Calculated properties

Task: estimate the GGA-PBE result for the Co-Ag-Al compound Co5Ag6Al (space group P3m1, trigonal).
Answer: DOS within ~0.4 eV of EF 0.785 states/eV per atom, near-EF spin polarization -61.87 % and largest atomic spin magnetic moment 1.834 μ_B

Task: estimate the PET-OMat-S (machine-learned potential) result for In2GaAlSb4 (space group Pm).
Answer: bulk modulus K 41 GPa

Task: estimate the GW (G0W0@PBE) result for BaSr2S3 (barium strontium sulfide) (space group P-3m1, trigonal).
Answer: calculated band gap Eg 3.7 eV

Q: What does PBE+D4 give for Al4Sb3Bi (space group P-4m2)?
A: The hole conductivity effective mass (directional harmonic mean) is 0.144 mₑ, the shear modulus (VRH average) is 29.11 GPa, the modulus of elasticity (Hill average) is 73.45 GPa, the c11 is 95.98 GPa and the c12 is 20.65 GPa.

In the lab, Y2Si2O7 (C2/m) shows a volume of 12.91 Å³/atom (100 K, diffraction).
Q: What does r²SCAN give for β-Y2Si2O7 (space group C2/m)?
A: The atomic volume is 13 Å³ per atom.

Q: What does SevenNet-l3i5 (machine-learned potential) give for Cs2AgSbI6 (space group P4/mmm, tetragonal) (+2.4% biaxial strain parallel to (100))?
A: The atomic volume is 47 Å³ per atom.

In the lab, SnO2 (P42/mnm) shows a formation enthalpy of -580.7 kJ/mol (tetragonal, 298 K).
Task: estimate the PBE+D3(BJ) result for rutile SnO2.
Answer: ΔEf -1.5 eV/atom

Task: estimate the GGA-PBEsol result for Sc2InAlN4 (scandium indium aluminum nitride) (space group Pmmm, orthorhombic) (at 15 GPa).
Answer: electron effective mass m* 0.25 mₑ

Task: estimate the RPBE result for Sc3In2N5 (scandium indium nitride) (space group I4/mmm, tetragonal) (under biaxial strain of +1.5% in the (001) plane, other dimensions fixed).
Answer: calculated direct gap Eg,dir 0.503 eV

In experiments on AgBiS2 (P-3m1), the volume is 22.79 Å³/atom (diffraction).
Task: estimate the WC result for AgBiS2 (silver bismuth sulfide) (space group R-3m, rhombohedral).
Answer: atomic volume 21 Å³ per atom

Q: What does r²SCAN0 give for ScCu2InO4 (scandium copper indium oxide) (space group P-3m1, trigonal)?
A: The calculated band gap Eg is 3.1 eV.

Task: estimate the GGA-PBE result for HfZrTi2O8 (hafnium zirconium titanium oxide) (space group I-4, tetragonal) (-2.4% biaxial strain parallel to (001)).
Answer: atomic volume 11 Å³ per atom

Q: What does GGA-PBEsol give for MgSnO3 (magnesium tin oxide) (space group Pm-3m, cubic)?
A: The atomic volume is 13 Å³ per atom.

Q: What does GW (G0W0@LDA) give for NaFeN (space group P63mc) (-0.5% biaxial strain in the (10-10) plane)?
A: The calculated band gap Eg is 0.5 eV.

Q: What does GGA-PBE give for the Ru-Cu-Al compound RuCu4Al10 (space group R-3m, rhombohedral) (+2.4% biaxial strain parallel to (0001))?
A: The DOS within ~0.4 eV of EF is 0.348 states/eV per atom.

Q: What does PET-OMAD-S (machine-learned potential) give for Cs2ClBr (space group P4mm, tetragonal) (-1% biaxial strain parallel to (001))?
A: The atomic volume is 35 Å³ per atom.